| crystal | symmetry | method | result | expt. |
|---|---|---|---|---|
| lanthanum calcium oxyborate (Ca₄LaO(BO₃)₃) | Cm | B3LYP | isotropic shear modulus 41.6 GPa; isotropic Young's modulus 109 GPa; isotropic Poisson's ratio 0.310; elastic constant C11 158 GPa; elastic constant C12 61.4 GPa; elastic constant C13 74.0 GPa | - |
| greenockite (cadmium sulfide) | - | LAK | isotropic shear modulus 17.8 GPa; isotropic Young's modulus 48.4 GPa; isotropic Poisson's ratio 0.360; elastic constant C11 80.2 GPa; elastic constant C12 47.3 GPa; elastic constant C13 43.8 GPa | shear modulus 15 GPa (hexagonal, polycrystal, 293 K), Young's modulus 42 GPa (hexagonal, 293 K, polycrystal average from single-crystal data), Poisson's ratio 0.38 (hexagonal, polycrystal, 293 K), C11 86.5 GPa, C12 58.1 GPa (hexagonal, single crystal, constant electric field), C13 46.2 GPa (hexagonal, single crystal, constant electric field) |
| Re₂P | Pnma | HSE06+D3 | isotropic shear modulus 234 GPa; isotropic Young's modulus 580 GPa; isotropic Poisson's ratio 0.238; elastic constant C11 784 GPa; elastic constant C12 243 GPa; elastic constant C13 240 GPa | - |
| rock-salt KBr | Fm-3m | B3LYP | isotropic shear modulus 7.75 GPa; isotropic Young's modulus 19.5 GPa; isotropic Poisson's ratio 0.257; elastic constant C11 29.7 GPa; elastic constant C12 5.2 GPa; elastic constant C13 5.2 GPa | shear modulus 7.86 GPa (NaCl structure, polycrystal, 298 K, Voigt-Reuss-Hill average of single-crystal constants, from single-crystal elastic constants), Young's modulus 27 GPa, Poisson's ratio 0.275 (rock salt, 300 K, Hill average of single-crystal constants, ultrasonic pulse), C11 33.3 GPa (single crystal, 298 K), C12 5.6 GPa (single crystal, extrapolated to 0 K) |
| A15 V3Si | Pm-3n | optB88-vdW | isotropic shear modulus 40.0 GPa; isotropic Young's modulus 112 GPa; isotropic Poisson's ratio 0.405; elastic constant C11 226 GPa; elastic constant C12 183 GPa; elastic constant C13 183 GPa | Young's modulus 213 GPa (ultrasonic), Poisson's ratio 0.298, C11 287.3 GPa (A15, single crystal, 298 K), C12 120.9 GPa (A15, single crystal, 298 K) |
| CoSb3 | Im-3 | DFT-PBEsol | isotropic shear modulus 63.4 GPa; isotropic Young's modulus 156 GPa; isotropic Poisson's ratio 0.232; elastic constant C11 205 GPa; elastic constant C12 42.9 GPa; elastic constant C13 42.9 GPa | shear modulus 61 GPa (skutterudite, 298 K, 99% dense), Young's modulus 148 GPa (ultrasound and nanoindentation), Poisson's ratio 0.23 (skutterudite, 298 K, 99% dense) |
| perovskite NaOsO₃ | - | PBE+D3 | isotropic shear modulus 92.3 GPa; isotropic Young's modulus 232 GPa; isotropic Poisson's ratio 0.256; elastic constant C11 279 GPa; elastic constant C12 70.2 GPa; elastic constant C13 143 GPa | - |
| FeGe(OH)₆ | P1 | r2SCANh | isotropic shear modulus 52.5 GPa; isotropic Young's modulus 131 GPa; isotropic Poisson's ratio 0.244 | - |
| sodium bromate (NaBrO₃) | P2₁3 | DFT (r2SCAN) | isotropic shear modulus 19.3 GPa; isotropic Young's modulus 48.5 GPa; elastic constant C11 63.9 GPa; elastic constant C12 18.2 GPa; elastic constant C13 18.2 GPa; elastic constant C33 63.9 GPa | shear modulus 16.68 GPa (cubic, single crystal, 298 K, Hill average of single-crystal constants, adiabatic, ultrasonic pulse), C11 54.5 GPa (cubic, single crystal, 298 K), C12 19.1 GPa (cubic, single crystal, 298 K) |
| hcp Gd | P63/mmc | revPBE+D3 | isotropic shear modulus 24.9 GPa; isotropic Young's modulus 61.0 GPa; isotropic Poisson's ratio 0.223; elastic constant C11 75.3 GPa; elastic constant C12 24.3 GPa; elastic constant C13 14.0 GPa | shear modulus 22.2 GPa (hcp), Young's modulus 56.19 GPa, Poisson's ratio 0.254 (hcp), C11 66.7 GPa (α, hcp, single crystal, 298 K, adiabatic), C12 25.6 GPa (hexagonal, single crystal, 298 K), C13 21.32 GPa (hexagonal, single crystal, 298 K) |
| YbAgGe | P-62m | rVV10 | isotropic shear modulus 28.9 GPa; isotropic Young's modulus 75.8 GPa; isotropic Poisson's ratio 0.312; elastic constant C11 97.0 GPa; elastic constant C12 44.0 GPa; elastic constant C13 58.1 GPa | C11 61.8 GPa (hexagonal, single crystal, 4.2 K, zero field, ultrasonic phase comparison) |
| bertrandite (Be₄Si₂O₇(OH)₂) | - | rVV10 | isotropic shear modulus 74.1 GPa; isotropic Young's modulus 166 GPa; isotropic Poisson's ratio 0.123; elastic constant C11 209 GPa; elastic constant C12 11.2 GPa; elastic constant C13 25.2 GPa | - |
| perovskite KZnF3 | Pm-3m | AM05 | isotropic shear modulus 35.2 GPa; isotropic Young's modulus 91.3 GPa; isotropic Poisson's ratio 0.297; elastic constant C11 126 GPa; elastic constant C12 49.2 GPa; elastic constant C13 49.2 GPa | shear modulus 39.2 GPa (Voigt average of measured elastic constants), Poisson's ratio 0.289 (perovskite, 295 K, Hill average of measured single-crystal constants, ultrasonic pulse), C11 134.5 GPa, C12 52.7 GPa |
| α-Li2IrO3 | C2/m | r2SCAN0 | isotropic shear modulus 58.7 GPa; isotropic Young's modulus 150 GPa; isotropic Poisson's ratio 0.277; elastic constant C11 199 GPa; elastic constant C12 74.7 GPa; elastic constant C13 65.4 GPa | - |
| Nb | Im-3m | DFT-PBEsol | isotropic shear modulus 28.1 GPa; isotropic Young's modulus 80.2 GPa; isotropic Poisson's ratio 0.427; elastic constant C11 265 GPa; elastic constant C12 143 GPa; elastic constant C13 143 GPa | shear modulus 37.5 GPa (bcc, polycrystal, 298 K, commercial purity), Young's modulus 103 GPa (bcc, 298 K), Poisson's ratio 0.38 (annealed), C11 245 GPa (bcc), C12 134 GPa (single crystal, 300 K) |
| rock-salt PbTe | Fm-3m | r2SCAN0 | isotropic shear modulus 27.7 GPa; isotropic Young's modulus 68.6 GPa; isotropic Poisson's ratio 0.240; elastic constant C11 119 GPa; elastic constant C12 6.4 GPa; elastic constant C13 6.4 GPa | shear modulus 22 GPa (cubic, polycrystal, 293 K), Young's modulus 58 GPa, Poisson's ratio 0.28 (rock salt, ultrasonic sound velocity), C11 107.95 GPa (altaite, 298 K), C12 7 GPa (single crystal, 300 K) |
| delafossite PdCrO₂ | - | rev-vdW-DF2 | isotropic shear modulus 63.4 GPa; isotropic Young's modulus 170 GPa; isotropic Poisson's ratio 0.339; elastic constant C11 218 GPa; elastic constant C12 99.9 GPa; elastic constant C13 144 GPa | - |
| bcc tantalum | - | DFT-PBEsol | isotropic shear modulus 68.9 GPa; isotropic Young's modulus 186 GPa; isotropic Poisson's ratio 0.351; elastic constant C11 286 GPa; elastic constant C12 170 GPa; elastic constant C13 170 GPa | shear modulus 69 GPa (0 K), Young's modulus 188 GPa (bcc), Poisson's ratio 0.35 (bcc, soft annealed), C11 267 GPa (single crystal, 300 K), C12 158 GPa (bcc, single crystal) |
| calcite CaCO3 | R-3c | vdW-DF3-opt2 | isotropic shear modulus 33.4 GPa; isotropic Young's modulus 88.3 GPa; isotropic Poisson's ratio 0.322; elastic constant C11 160 GPa; elastic constant C12 65.2 GPa; elastic constant C13 60.5 GPa | shear modulus 30.6 GPa (calcite, isotropic polycrystalline average), Young's modulus 88.3 GPa (polycrystal, pressed powder compact, 8 um particles, extrapolated to zero porosity, beam bending), Poisson's ratio 0.31 (calcite), C11 148.06 GPa (calcite, single crystal, 300 K), C12 55.78 GPa (calcite, single crystal, 300 K), C13 51.1 GPa (calcite) |
| antifluorite magnesium plumbide | - | hybrid DFT (HSE06) | isotropic shear modulus 31.5 GPa; isotropic Young's modulus 75.4 GPa; isotropic Poisson's ratio 0.198; elastic constant C11 77.7 GPa; elastic constant C12 23.5 GPa; elastic constant C13 23.5 GPa | shear modulus 28.3 GPa, Young's modulus 68.2 GPa, Poisson's ratio 0.21, C11 71.7 GPa, C12 22.1 GPa |
| bixbyite In2O3 | Ia-3 | MS2 | isotropic shear modulus 60.4 GPa; isotropic Young's modulus 161 GPa; isotropic Poisson's ratio 0.335; elastic constant C11 242 GPa; elastic constant C12 122 GPa; elastic constant C13 122 GPa | In2O3 (phase not stated): Young's modulus 160.03 GPa (film, 298 K, crystallised by plasma bombardment at -800 V bias, on glass, 30 nm indentation depth, nanoindentation) |
| C15 CaAl2 | Fd-3m | OFR2 | isotropic shear modulus 44.4 GPa; isotropic Young's modulus 107 GPa; isotropic Poisson's ratio 0.207; elastic constant C11 122 GPa; elastic constant C12 30.6 GPa; elastic constant C13 30.6 GPa | Young's modulus 85.5 GPa (nanoindentation), C11 97 GPa |
| rhenium tetraboride (ReB₄) | P6₃/mmc | hybrid DFT (HSE06) | isotropic shear modulus 255 GPa; isotropic Young's modulus 610 GPa; isotropic Poisson's ratio 0.197; elastic constant C11 628 GPa; elastic constant C12 135 GPa; elastic constant C13 121 GPa | - |
| strontianite (strontium carbonate) | - | optB88-vdW | isotropic shear modulus 31.8 GPa; isotropic Young's modulus 82.1 GPa; isotropic Poisson's ratio 0.289; elastic constant C11 76.1 GPa; elastic constant C12 34.7 GPa; elastic constant C13 45.5 GPa | shear modulus 32 GPa (strontianite (aragonite type), single crystal, 298 K, from single-crystal stiffnesses, Brillouin spectroscopy) |
| Fe3Si | Fm-3m | vdW-DF2 | isotropic shear modulus 75.7 GPa; isotropic Young's modulus 200 GPa; isotropic Poisson's ratio 0.322; elastic constant C11 241 GPa; elastic constant C12 160 GPa; elastic constant C13 160 GPa | shear modulus 88 GPa (experimental value quoted from Rausch and Kayser), Young's modulus 203.07 GPa, C11 232 GPa (single crystal, 293 K, ultrasonic), C12 156 GPa (single crystal, 293 K, ultrasonic) |
| otavite (cadmium carbonate) | - | vdW-DF3-opt2 | isotropic shear modulus 34.6 GPa; isotropic Young's modulus 93.3 GPa; isotropic Poisson's ratio 0.347; elastic constant C11 186 GPa; elastic constant C12 96.8 GPa; elastic constant C13 77.8 GPa | - |
| antifluorite magnesium stannide | - | vdW-DF3-opt2 | isotropic shear modulus 29.0 GPa; isotropic Young's modulus 70.6 GPa; isotropic Poisson's ratio 0.220; elastic constant C11 74.3 GPa; elastic constant C12 25.8 GPa; elastic constant C13 25.8 GPa | shear modulus 34.2 GPa (Voigt average from measured stiffnesses), C11 82.4 GPa (300 K), C12 20.8 GPa |
| C | Fd-3m | r2SCANh | isotropic shear modulus 562 GPa; isotropic Young's modulus 1200 GPa; isotropic Poisson's ratio 0.0674; elastic constant C11 1137 GPa; elastic constant C12 125 GPa; elastic constant C13 125 GPa | shear modulus 535.7 GPa (diamond), Young's modulus 1000 GPa (diamond, type IIa), Poisson's ratio 0.07 (diamond, CVD), C11 1079 GPa (cubic, single crystal), C12 124 GPa (single crystal, 300 K) |
| Ni31Si12 | P321 | AM05 | isotropic shear modulus 76.9 GPa; isotropic Young's modulus 207 GPa; isotropic Poisson's ratio 0.347; elastic constant C11 345 GPa; elastic constant C12 183 GPa; elastic constant C13 160 GPa | Ni31Si12 (P321): Young's modulus 177 GPa (average for polycrystalline thin film) |
| face-centered cubic iridium | - | rVV10 | isotropic shear modulus 204 GPa; isotropic Young's modulus 505 GPa; isotropic Poisson's ratio 0.238; elastic constant C11 538 GPa; elastic constant C12 213 GPa; elastic constant C13 213 GPa | shear modulus 210 GPa (fcc), Young's modulus 515 GPa (fcc), Poisson's ratio 0.26 (fcc, 298 K, annealed), C11 580 GPa (fcc, 298 K), C12 242 GPa (fcc, 298 K) |
| Ti2AlN | P63/mmc | r2SCAN0 | isotropic shear modulus 145 GPa; isotropic Young's modulus 345 GPa; isotropic Poisson's ratio 0.189; elastic constant C11 390 GPa; elastic constant C12 78.4 GPa; elastic constant C13 98.9 GPa | shear modulus 120 GPa (211 MAX phase), Young's modulus 285 GPa (211 MAX phase), Poisson's ratio 0.18 (MAX phase, hexagonal) |
| cubic thallium manganese chloride | - | optB86b-vdW | isotropic shear modulus 19.1 GPa; isotropic Young's modulus 49.2 GPa; isotropic Poisson's ratio 0.290; elastic constant C11 66.9 GPa; elastic constant C12 25.1 GPa; elastic constant C13 25.1 GPa | - |